Benchmark for BaGa2Si2O8 (C2/c)

Volume. Calculations give 14.49 Å³/atom with HSE06+D3, 14.73 Å³/atom with PBEsol, 14.62 Å³/atom with r2SCAN+D3, 14.23 Å³/atom with LDA, 14.77 Å³/atom with r2SCAN, 14.87 Å³/atom with HSE06, 15.26 Å³/atom with PBE, 15.64 Å³/atom with revPBE, 14.98 Å³/atom with revPBE+D3, 14.86 Å³/atom with PBE0, 14.59 Å³/atom with r2SCAN+rVV10, 14.7 Å³/atom with r2SCANh, 14.51 Å³/atom with HSEsol and 14.92 Å³/atom with PBE+D3. Measurements give 14.71 Å³/atom (diffraction) and 14.66 Å³/atom (diffraction).